{"formula": "tetragonal ZnBe2MgS4", "sg": "#111", "case": "(001) in-plane biaxial strain of +1%", "xc": "hybrid DFT (HSE06)", "volume [Å³/atom]": 18}
{"formula": "cubic Bi3In4P", "sg": "#215", "xc": "BLYP", "volume [Å³/atom]": 39}
{"formula": "B-V2O5", "sg": "#15", "case": "(010) in-plane biaxial strain of +4.5%", "xc": "PET-OMat-S (machine-learned potential)", "volume [Å³/atom]": 11, "lab value": "unstrained V2O5 (Pmmn): volume = 12.80 Å³/atom (292 K, diffraction)"}
{"formula": "tetragonal Cd2BeS3", "sg": "#119", "xc": "TM", "volume [Å³/atom]": 21}
{"formula": "monoclinic Mg2Ge2P3N", "sg": "#5", "xc": "DFT (r2SCAN)", "volume [Å³/atom]": 19}
{"formula": "rhombohedral Pt3Ba", "sg": "#166", "case": "-4.5% [11-20] uniaxial strain", "xc": "DFT (r2SCAN)", "volume [Å³/atom]": 24}
{"formula": "Rb2Li4PSb", "sg": "Pmm2", "xc": "PBEsol+D4", "volume [Å³/atom]": 25}
{"formula": "tetragonal Zn3Ag2Ni", "sg": "#123", "xc": "BEEF-vdW", "volume [Å³/atom]": 15}